Computed values

Calculations on AgSb3O6 (No. 10) with DFT (PBEsol) yield a formation energy of -1.0 eV per atom.
Calculations on Sn6SiO8 (F-43m) with DFT-LDA (remark: doubtful: it includes the strain energy of another functional's geometry) yield a formation energy of -1.8 eV per atom.
Calculations on YLiTe2 (No. 164) with MACE-MPA-0 (machine-learned potential) (remark: without LO-TO splitting) yield a highest zone-center phonon of 244 cm⁻¹.
With DFT (r2SCAN), we obtain for YNiRh (P-6m2) a lowest optical phonon at the zone centre (negative if imaginary) of 124.3 cm⁻¹.
Calculations on ordered Ta0.5Nb0.5Mo3 (No. 123) (+2% (100) biaxial strain, out-of-plane dimension fixed) with PET-MAD-S 1.6 (machine-learned potential) yield an energy relative to the unstrained cell of 15.65 meV/atom and a mean in-plane stress, positive in tension of 7.466 GPa.
With Vashishta (force field), we obtain for wurtzite InP (P63mc) (-0.8% uniaxial strain along [11-20]) a lowest optical phonon at the zone centre (negative if imaginary) of 75.84 cm⁻¹.
Calculations on Ag2ZrF6 (P-31m) with hybrid DFT (HSE06) (remark: without LO-TO splitting) yield a highest zone-center phonon of 581 cm⁻¹.
With DFT (PBEsol), we obtain for Cu2MgSiS2Se2 (No. 5) (remark: doubtful) a mean electronic relative permittivity of 7.729 and a long-wavelength refractive index (mean over directions) of 2.780.
Calculations on CdLiCsF6 (No. 149) with r2SCAN+D3(BJ)-ATM yield a density of states within about 0.2 eV of the Fermi level of 1.075 states/eV per atom.
Calculations on inverse perovskite PbSr3O (biaxially strained by -1% in the (110) plane) with vdW-DF2 yield an energy relative to the unstrained cell of 1.864 meV/atom and a mean in-plane stress, positive in tension of -0.972 GPa.
Calculations on Ag2YSi2 (No. 139) with HISS yield a lowest optical phonon at the zone centre (negative if imaginary) of 92.17 cm⁻¹.
With optB88-vdW, we obtain for Cd2LaCa (No. 225) a volume of 28 Å³ per atom.
Calculations on GeSi11 (P-4m2) with DFT (PBEsol) (remark: doubtful) yield an electron effective mass of 0.26 electron masses.
With WC, we obtain for orthorhombic nickel monogermanide (biaxially strained by -2% in the (001) plane) a volume of 13 Å³ per atom. Experimentally, unstrained NiGe (Pnma) has a volume of 13.40 Å³/atom (diffraction).
With SCAN+rVV10, we obtain for cinnabar (mercury(II) sulfide) (+1.5% strain along [0001], no Poisson relaxation) a calculated smallest direct gap of 1.847 eV. Measurements on unstrained HgS (P3221) find a band gap of 2.0 eV.
With DFT (r2SCAN), we obtain for rhombohedral perovskite potassium metaniobate ([1-100] axis strained uniaxially by -1.5%) an energy relative to the unstrained cell of 1.301 meV/atom and a uniaxial stress, positive in tension of -2.630 GPa.